First-principles data

SevenNet-l3i5 (machine-learned potential) predicts that Ru3Si4 (C2/m) has an E_f of -0.42 eV/atom.

PET-OMat-S (machine-learned potential) gives LaY₄ (I4/m) an E_f of 0.03 eV/atom.

PBEsol predicts that monoclinic zinc molybdate has an E_f of -1.88 eV/atom. Measurements on ZnMoO4 (P-1) find a formation enthalpy of -1139.7 kJ/mol, or -1.9687 eV/atom.

r2SCAN predicts that Ni3In (Pm-3m) (spins ferromagnetic) has an E_f of -0.05 eV/atom. When Ni3In (P63/mmc) is measured, the formation enthalpy is -47.1 kJ/mol, or -0.122 eV per atom (at 298 K).

optB88-vdW gives MoPtCo (Cmmm) (remark: doubtful: it includes the strain energy of another functional's geometry) an E_f of -0.09 eV/atom.

MACE-MPA-0+D3(BJ) (machine-learned potential) predicts that W₃MoSe₄Te₄ (Cm) has an E_f of -0.37 eV/atom.

PBEsol predicts that Zn₅STe₄ (R3̄m) has an E_f of -0.20 eV/atom.

PET-MAD-S 1.6 (machine-learned potential) predicts that Ga3Al2P4Sb (R3m) has an E_f of -0.50 eV/atom.

r²SCAN-L gives B₅PAs₄ (R3m) an E_f of -0.13 eV/atom.

r²SCAN+rVV10 predicts that LuPtC₂ (P4/nmm) has an E_f of -0.19 eV/atom.

PBEsol predicts that IrPt4Al5 (P4/mmm) has an E_f of -0.93 eV/atom.

PBEsol predicts that Na₃BiSe₄ (Cmmm) has an E_f of -0.60 eV/atom.